- Sr2BiTaO6 (space group Amm2), -2% biaxial strain in the (010) plane: GGA-PBEsol computed lowest direct bandgap 1.911 eV
- Ga$_2$AlN$_3$ (space group P$\bar{3}$m1), at 8 GPa: GW (G0W0 from PBE) computed lowest direct bandgap 3.500 eV [lab value: Ga2AlN3 (alloy, P63mc): band gap = 4.09 eV (film, photoluminescence peak)]
- TlPbI3 (space group Pm-3m), at 6 GPa: rVV10 computed lowest direct bandgap 0.489 eV [lab value: TlPbI3 (Cmcm) at ambient pressure: band gap = 2.3 eV]
- Ca$_2$PCl (space group P3m1): DFT-LDA computed lowest direct bandgap 1.901 eV